Simulation summary

Crystal	Symmetry	System	lab value	Method	Remark	Result
Cd3O2(SO4)	P-1	-	-	DFT (r2SCAN)	-	bulk modulus 88 GPa
BaTa2O6	P-31m	Sc on Ba's site	-	the study of a defect in HSE06 (with r²SCAN's lattice and size correction)	-	HSE06 donor charge transition level below the conduction band minimum 1.26 eV; HSE06 acceptor ionisation energy of the defect, measured from the top of the valence band 4.75 eV; deepest defect transition level measured from the nearer of the VBM and CBM (HSE06) 1.26 eV
γ-Ca2SiO4	Pnma	-	volume = 13.72 Å³/atom (diffraction)	hybrid DFT (HSE06)	-	cell volume per atom 13.8 Å3/atom
PdSr4O6 (12-32)	R-3c	-	-	DFT (r2SCAN)	-	surface formation energy 1.16 J/m²
Co2NaSi3	Cmcm	-	-	r²SCAN+rVV10	-	cell volume per atom 14.0 Å3/atom
AuPtLa	Pmma	-	-	r²SCAN+rVV10	-	magnetization M 0.00 μB per atom
BiV3O9	C2221	-	-	DFT (r2SCAN)	-	density ρ 4.22 g/cm^3; signed distance to the hull of all other phases (positive above) 45 meV atom⁻¹; cohesive energy 5.49 eV atom⁻¹
PtCo7Si16	Fm-3m	-	-	DFT (r2SCAN)	-	G-modulus 75 GPa; Young's modulus of elasticity 199 GPa
ZnRhLa	Pnma	-	-	r²SCAN+rVV10	-	cell volume per atom 20.2 Å3/atom
Sc2AlSe	Cmcm	-	-	DFT (r2SCAN)	-	density ρ 3.93 g/cm^3; signed distance to the hull of all other phases (positive above) 13 meV atom⁻¹; cohesive energy 4.69 eV atom⁻¹; D(E_F) 0.48 per eV per atom
zincblende GeSi	F-43m	substitutional Fe on the Si site	-	r²SCAN, against HSE06's band edges	-	acceptor level above the VBM 0.68 eV; distance of the deepest charge transition level from the closer band edge 0.42 eV
La2MgIrO6	P21/c	(10-3) surface	-	DFT (r2SCAN)	may be polar	surface formation energy 1.66 J/m²
Cd5Ag7Si4S16	P1	non-spin-polarized	-	r²SCANh	-	cell volume per atom 22.6 Å3/atom
Ho12Si5S28	P1	-	-	a calculation of effective masses (r²SCAN on HSE06's structure, without spin-orbit coupling)	-	electron effective mass for density of states calculations 2.04 m0; DOS effective mass m_d* for holes 5.40 m0; average effective mass of holes 3.78 m0; smallest splitting between the lowest and next conduction bands near the conduction band minimum 0.30 eV; minimum directional electron effective mass 1.23 m0; m*_e along the heaviest axis 4.78 m0
Zr3H	P6322	non-spin-polarized	-	DFT (r2SCAN)	-	formation energy per atom -0.12 eV atom⁻¹
HgLu2O4	C2/m	-	-	DFT (r2SCAN)	-	density ρ 10.39 g/cm^3; signed distance to the hull of all other phases (positive above) 17 meV atom⁻¹; cohesive energy 5.78 eV atom⁻¹